{"formula": "LiAsO3", "sg": "R-3c, #167", "case": "biaxial ε_∥ = +1%, (0001) plane", "xc": "PBEsol", "strain energy [meV/atom]": 0.675, "mean in-plane normal stress in the tension-positive convention [GPa]": 1.415}
{"formula": "strontium hafnium tin oxide Sr2HfSnO6", "sg": "P4/mcc, #124", "xc": "PBEsol", "remark": "doubtful", "harmonic mean of the directional hole effective masses [m_e]": 2.286}
{"formula": "strontium calcium sulfide SrCaS2", "sg": "P4/mmm, #123", "xc": "GW (G0W0@PBE)", "computed E_gap [eV]": 4.11}
{"formula": "AsTaO4", "sg": "Cmmm, #65", "xc": "PBEsol", "computed direct band gap [eV]": 0.986}
{"formula": "3R-MoS2", "sg": "R3m, #160", "case": "biaxial ε_∥ = -3%, (0001) plane", "xc": "PBE+D3(BJ)", "remark": "without LO-TO splitting", "highest-frequency Γ mode without LO–TO splitting [cm^-1]": 475, "experiment": "unstrained MoS2 (P63/mmc): highest zone-centre phonon = 470 cm⁻¹ (300 K, infrared reflectivity)"}
{"formula": "wurtzite BP", "sg": "P6_3mc, #186", "xc": "GFN1-xTB (tight binding)", "second-order elastic constant C44 [GPa]": 114.1, "ν_H": 0.171, "Vickers hardness (empirical model) [GPa]": 20.69, "speed of sound (longitudinal, polycrystalline) [km s⁻¹]": 10.92, "speed of sound (shear waves, polycrystal) [km s⁻¹]": 6.880, "elastic Debye temperature θ_D [K]": 985.2, "experiment": "BP (F-43m): Poisson's ratio = 0.19, Debye temperature = 985 K; BP (sphalerite, F-43m): microindentation hardness = 37 GPa (low-temperature form)"}
{"formula": "W3Ta2C2N3", "sg": "P3m1, #156", "case": "biaxial ε_∥ = +0.5%, (0001) plane", "xc": "PBEsol", "lattice parameter a [Å]": 2.922, "length of lattice vector c [Å]": 14.19, "theoretical density [g cm⁻³]": 15.50, "average nearest-neighbor distance [Å]": 2.191, "minimum distance from N to its nearest neighbors [Å]": 2.179, "longest N bond length in the first coordination shell [Å]": 2.251}
{"formula": "indium nitride InN", "sg": "F-43m, #216", "case": "biaxial ε_∥ = +3%, (111) plane", "xc": "PET-MAD-S 1.6 (machine-learned potential)", "remark": "without LO-TO splitting", "highest-frequency Γ mode without LO–TO splitting [cm^-1]": 443, "experiment": "InN (F-43m): highest zone-centre phonon = 457 cm⁻¹ (film, Raman scattering)"}
{"formula": "RhCo", "sg": "P4/mmm", "xc": "r²SCAN", "remark": "doubtful: a missing or small moment may come from starting with too little spin, or none", "DOS within ~0.4 eV of E_F [states/eV per atom]": 1.650}
{"formula": "Nb2Co3Ag intermetallic", "sg": "R-3m, #166", "xc": "LDA", "remark": "doubtful", "volume per atom [Å³/atom]": 13.1}
{"formula": "lithium tantalum oxide LiTaO3", "sg": "Pnma, #62", "xc": "r²SCAN", "total energy with respect to the R3c structure [meV/atom]": 111.3}
{"formula": "scandium indium yttrium nitride ScInYN3", "sg": "P-3m1, #164", "xc": "PBE", "harmonic mean of the directional hole effective masses [m_e]": 0.427}
{"formula": "B2 AuLi", "case": "+1.2% [001]/[110] shear strain", "xc": "PBE", "computed E_gap [eV]": 0.00}
{"formula": "CoNiCu intermetallic", "sg": "P3m1, #156", "xc": "PET-OMat-S (machine-learned potential)", "remark": "without LO-TO splitting", "highest-frequency Γ mode without LO–TO splitting [cm^-1]": 267}
{"formula": "cadmium tin oxide CdSn3O4", "case": "sheet, uniaxial ΔL/L_0 = -1% along the in-plane direction orthogonal to a shortest lattice vector", "xc": "PBEsol", "remark": "doubtful", "electron band mass [m_e]": 2.53}
{"formula": "LiAuCuAl", "sg": "F-43m", "xc": "PET-OMat-S (machine-learned potential)", "lowest q = 0 optical phonon frequency ν_opt (minus sign if imaginary) [cm^-1]": 135.1}
{"formula": "tungsten molybdenum oxide W2MoO9", "sg": "Cmmm, #65", "case": "at a pressure of 10 GPa", "xc": "PET-OMAD-S (machine-learned potential)", "volume per atom [Å³/atom]": 14.2}
{"formula": "rock-salt KBr", "sg": "Fm-3m, #225", "xc": "PBE+D3(BJ)+SOC", "electron band mass [m_e]": 0.39, "experiment": "electron mass = 0.7 m_e (polaron mass, cyclotron resonance)"}
{"formula": "LuScTa2O8", "sg": "Cm", "case": "-2% uniaxial strain along [100]", "xc": "PET-MAD-S 1.6 (machine-learned potential)", "strain energy [meV/atom]": 3.447, "uniaxial normal stress (compression negative) [GPa]": -3.894}
{"formula": "Pb2Zn2Se2TeS", "sg": "P3m1", "xc": "PET-MAD-S 1.6 (machine-learned potential)", "lowest q = 0 optical phonon frequency ν_opt (minus sign if imaginary) [cm^-1]": -48.18}
{"formula": "GeSi2", "sg": "P3m1, #156", "xc": "PBE", "bulk modulus B_0 [GPa]": 79}
{"formula": "AuCu3In2", "sg": "P-6m2", "xc": "revPBE", "DOS within ~0.2 eV of E_F [states/eV per atom]": 0.211}
{"formula": "MoSTe", "sg": "P3m1, #156", "case": "biaxial ε_∥ = +1%, (0001) plane", "xc": "rVV10", "lattice parameter a [Å]": 3.435, "length of lattice vector c [Å]": 26.50, "theoretical density [g cm⁻³]": 6.270, "average nearest-neighbor distance [Å]": 2.590, "minimum distance from Mo to its nearest neighbors [Å]": 2.466, "longest Mo bond length in the first coordination shell [Å]": 2.758}
{"formula": "barium copper telluride Ba2CuTe3", "sg": "P-6, #174", "xc": "PET-OMat-S (machine-learned potential)", "ΔE_f [eV/atom]": -0.87}